revTPSS predicts that rocksalt calcium selenide (space group Fm-3m) has a calculated smallest direct gap of 3.100 eV. As measured, it has a smallest direct gap of 4.9 eV (at an unstated temperature).